DFT results

orthorhombic thorium digermanide (ThGe2) in Cmmm, No. 65 by DFT-PBEsol => mean atomic volume 22.7 A^3/atom
Ba2HfO4 in I4/mmm by PBE0 => mean atomic volume 16.7 A^3/atom
tetragonal RbCrF4 in P4/mbm, No. 127 by r²SCAN+U => mean atomic volume 14.9 A^3/atom
monoclinic Ba6RhAu3 in P21/c, No. 14 by DFT-r2SCAN => mean atomic volume 39.7 A^3/atom
hexagonal SrPt3Al2 in P6/mmm, No. 191 by DFT-PBEsol => mean atomic volume 18.0 A^3/atom; vs measured: volume = 18.02 Å³/atom (293 K, diffraction)
rhombohedral CdGa4P4S in R3m, No. 160 by r²SCAN+rVV10 => mean atomic volume 20.9 A^3/atom
monoclinic Li3Sc(BO3)2 in P21/c, No. 14 by DFT-r2SCAN => mean atomic volume 9.6 A^3/atom; vs measured: volume = 9.69 Å³/atom (293 K, diffraction)
PbMg7Hg8O16 in C2/m by DFT-PBEsol => mean atomic volume 14.0 A^3/atom